First-principles data

At the HSE06 level, In3Pd2 in No. 164 shows a cell parameter a of 4.571 Å and a lattice parameter c of 5.543 Å. Measurements on it find a = 4.537, c = 5.508 Å.